Computed values

crystal & space group & system & functional & result & measured \\
\hline
C$_{8}$H$_{18}$As$_{2}$O$_{4}$ & C2/m, No. 12 & - & HSE06+D3 & average volume per atom 10.7 Å3/atom & - \\
Ti2InN & P63/mmc & - & SevenNet-0 (machine-learned potential) & formation enthalpy -1.15 eV per atom & - \\
CrNi$_{6}$Ta & Pmm2, No. 25 & - & PET-OMat-S (machine-learned potential) & bulk modulus K 207 GPa & - \\
CFN & Imm2, No. 44 & - & HSE03 & electron effective mass m* 0.78 m_0 & - \\
Co$_{2}$GaSc$_{3}$ & P4/mmm, No. 123 & FM & hybrid DFT (HSE06) & calculated bandgap 0.00 eV & - \\
GeHf$_{2}$O$_{8}$Sn & I$\bar{4}$m2, No. 119 & +2.25% shear deformation between [110] and [001] & GLLB-SC & electron effective mass m* 0.47 m_0 & - \\
AgCuO$_{2}$ & P2$_{1}$/c, No. 14 & - & MACE-MPA-0 (machine-learned potential) & average volume per atom 12.4 Å3/atom & volume = 11.88 Å³/atom (diffraction) \\
Pt$_{8}$V & I4/mmm, No. 139 & - & WC & density of states within about 0.2 eV of the Fermi energy 1.040 states/eV per atom & - \\